## D03 Fe3Si
RPBE results
bulk elastic modulus: 202 GPa

## CoS2 (Pa-3)
r²SCAN, Reuss's bound at 300 K results
bulk elastic modulus: 110 GPa
measured: bulk modulus = 94 GPa (X-ray diffraction in a diamond anvil cell)

## NiSO4·H2O (C2/c)
PBE+U results
bulk elastic modulus: 59 GPa
measured: bulk modulus = 60 GPa (monoclinic kieserite type (alpha), high-pressure crystallography)

## rutile-type MnF2
rVV10 results
bulk elastic modulus: 92 GPa
measured: bulk modulus = 89.81 GPa (rutile, 298 K, adiabatic, Hill average from single-crystal elastic constants, ultrasonic pulse)